Simulation summary

Formula, Symmetry, Case, expt., Theory, Remark, Theoretical E_gap [eV]
β-InSe, -, -, "band gap 1.34 eV (as the energy of the lowest free exciton, at 17 K, by optical absorption, on a single crystal)", LDA, -, 0.2
orthorhombic InNbO4, No. 50, -, -, HSE06, -, 3.6
Si5C3Ge2, I-4m2, +1.5% biaxial strain in the (001) plane, -, PBEsol, -, 0.0
orthorhombic ordered Hf0.25Zr0.75N, No. 65, -1.6% (010) biaxial strain, -, PBE, -, 0.0
orthorhombic ReCrO4, No. 71, -, -, PBEsol, -, 0.0
cubic LiPdGa2, No. 225, +0.8% (001) biaxial strain, -, PBE, -, 0.0
chalcopyrite CuGaSe2, I-42d, +3% uniaxial strain along [110], unstrained CuGaSe2 (I-42d): band gap 1.68 eV (bulk), PBEsol, doubtful: the gap is so narrow that the bands may be crossed or inverted, 0.1
trigonal Nb5Mn5Si6, No. 157, -, -, PBEsol, -, 0.0
PbPS3, -, sheet, -, PBEsol, -, 2.1
AlB2-type ScB2, -, -0.5% strain applied along the [1-100] axis, "unstrained ScB2 (P6/mmm): band gap 0 eV (a metal, no gap)", PBEsol, -, 0.0
Mn2S3, R-3c, -, -, revTPSS, -, 0.0
cotunnite-type CaH2, Pnma, -2.4% biaxial strain in the (010) plane, -, HSE06@PBE, -, 4.1